When monoclinic KLiZn$_3$O$_4$ (Cm) (+1.5% (001) biaxial strain, out-of-plane dimension fixed) is calculated with r2SCAN, the electron effective mass is 0.31 m_e.
We ran PET-OMat-S (machine-learned potential) on tetragonal TaPd$_6$Zn (P4/mmm) (at p = 6 GPa) and found that its volume is 15 Å³/atom.
We ran r2SCAN+D3(BJ) on triclinic NbI$_5$ (P$\bar{1}$) (at p = 8 GPa) and found that its lattice constant a is 6.471 Å, its lattice constant b is 7.043 Å, its lattice constant c is 9.566 Å, its density is 6.679 g/cm³, its mean distance to the nearest neighbour is 2.663 Å and its shortest distance from Nb to its first shell of neighbours is 2.605 Å. Measurements on NbI5 (P-1) find a = 7.591, b = 10.322, c = 6.977 Å (X-ray diffraction, on the paper's own axes). Measurements on NbI5 (monoclinic, P21/c) at ambient pressure find a density of 5.29 g/cm³ (single crystal).
When Cs2RuCl2Br4 (No. 139) is calculated with r2SCAN, the magnetic moment is 0.2 μB/atom.
We ran r2SCAN on Sr2VNbO6 (C2/m) (spins ferromagnetic) and found that its density of states within about 0.4 eV of the Fermi level is 0.267 states/eV per atom.
We ran PET-OMat-S (machine-learned potential) on rhombohedral CaRuPb$_2$O$_6$ (R$\bar{3}$) (uniaxially strained by +4.5% along [1$\bar{1}$00]) and found that its energy relative to the unstrained cell is 2.211 meV/atom and its uniaxial stress, positive in tension is 2.475 GPa.
We ran PET-OMat-S (machine-learned potential) on monoclinic MgMn$_3$Hg$_2$Te$_6$ (C2) and found that its formation energy is -0.3 eV/atom.
We ran SCAN+rVV10 on C34H24Te2 (C2/c) and found that its formation energy is 0.1 eV/atom.
We ran N12-SX on triclinic Se$_2$S (P1) (biaxial ε$_∥$ = -2.4%, (001) plane) and found that its calculated band gap is 2.4 eV.
When cubic ordered PbHf$_{0.5}$Ti$_{0.5}$O$_3$ (Fm$\bar{3}$m) is calculated with PBEsol, the hole mass (harmonic mean over directions) is 0.440 m_e.
When trigonal CsInBiH (P3m1) is calculated with MS-PBEl, the reflectance at 589 nm is 35.62 %, the refractive index at 589 nm is 3.593, the extinction coefficient at 589 nm is 1.108, the refractive index at 193 nm is 0.634 and the extinction coefficient at 193 nm is 1.464.
We ran HSE06+D3 on C12H12N2O2 (P-1) (at 3 GPa) and found that its calculated smallest direct gap is 2.005 eV and its hole mass (harmonic mean over directions) is 3.335 m_e.
When tetragonal ordered Cs$_{0.5}$Rb$_{0.5}$ZnBi (P4mm) is calculated with PBEsol, the density of states within about 0.2 eV of the Fermi level is 0.135 states/eV per atom, the shear modulus (Hill average) is 9.84 GPa, the Young's modulus (Hill average) is 24.78 GPa, the elastic constant C11 is 38.49 GPa, the elastic constant C12 is 10.19 GPa and the elastic constant C13 is 10.87 GPa.
When Pb5ZnSe5Te (P3) is calculated with ωB97X, the calculated band gap is 4.6 eV.
When rhombohedral AsCl$_3$ (R$\bar{3}$) (at p = 4 GPa) is calculated with evGW0@PBEsol, the calculated smallest direct gap is 5.408 eV.
When hexagonal Hf$_6$RuGa$_2$ (P$\bar{6}$2m) (at p = 8 GPa) is calculated with r2SCAN, the density of states within about 0.2 eV of the Fermi level is 0.854 states/eV per atom.
When tetragonal Rh$_5$Ni$_2$ (I4/mmm) is calculated with PET-OMat-S (machine-learned potential) (remark: without LO-TO splitting), the highest zone-center phonon is 247 cm-1.
When monoclinic HFeOSe (Pm) (biaxial ε$_∥$ = -1%, (010) plane) is calculated with PBEsol, the volume is 12 Å³/atom.
We ran r2SCAN on rhombohedral LaAlO$_3$ (R$\bar{3}$c) (+1.5% [0001]/[11$\bar{2}$0] shear strain) and found that its hole mass (harmonic mean over directions) is 1.530 m_e, its median energy of the optical transitions is 9.635 eV, its energy relative to the unstrained cell is 0.897 meV/atom and its shear stress is 1.795 GPa.
When monoclinic Zr$_5$VC$_6$ (C2/m) (biaxial ε$_∥$ = -0.75%, (001) plane) is calculated with PET-OMat-S (machine-learned potential), the energy relative to the unstrained cell is 1.999 meV/atom and the mean in-plane stress, positive in tension is -3.489 GPa.
When triclinic Ag$_4$TeSe$_2$ (P1) is calculated with HSE06 (remark: doubtful), the calculated band gap is 0.7 eV.
When TaTiSi4 (P2/c) (+1.5% biaxial strain in the (100) plane, other dimensions held) is calculated with PBEsol, the density of states within about 0.4 eV of the Fermi level is 0.304 states/eV per atom, the energy relative to the unstrained cell is 8.107 meV/atom and the mean in-plane stress, positive in tension is 5.925 GPa.
We ran MACE-MPA-0 (machine-learned potential) on monoclinic Cu$_2$AgAsSeS$_3$ (Cm) and found that its lowest optical phonon at the zone centre (negative if imaginary) is 42.33 cm⁻¹.
We ran SevenNet-0 (machine-learned potential) on Mg4RhPd2Ag (R-3m) (-1.5% biaxial strain in the (11-20) plane) and found that its volume is 16 Å³/atom.